Simulation summary

Formula, Symmetry, System, Theory, Average volume per atom [Å³/atom], lab value
CrSi2, Fddd, +2% biaxial strain in the (001) plane, r2SCAN+rVV10, 11.8, unstrained CrSi2 (P6422): volume 12.02 Å³/atom (diffraction)
GaAl3N3As, Pm, "ε_[100] = -0.8%, uniaxial", MS-PBEl, 13.3, -
SnPb3Ge2Si2, C2, -, GGA-PBEsol, 29.4, -
Pb2Fe2OS2F2, I4/mmm, pressure: 6 GPa, HSE, 15.7, -
kesterite-type copper zinc tin sulphide, -, -, vdW-DF3-opt1, 19.7, "volume 20.02 Å³/atom (293 K, diffraction)"
Pb2MgSSe2, Imm2, "ε_[100] = +0.75%, uniaxial", optB88-vdW, 26.4, -
CrB-type HfNi, -, -, PET-OMAD-S (machine-learned potential), 15.8, -
Tl2H2I3Br, Fmm2, +1% biaxial strain in the (001) plane, HISS, 33.7, -
ordered Ge0.5Sn0.5O2, P2/c, -, GGA-PBEsol, 10.5, -
InAl3PSb3, R3m, -1% uniaxial strain along [11-20], HSE, 28.2, -
In2GaAs2Sb, P1, -, GGA-PBEsol, 28.2, -
Ge3P4, Fd-3m, -, PET-OMat-S (machine-learned potential), 19.8, -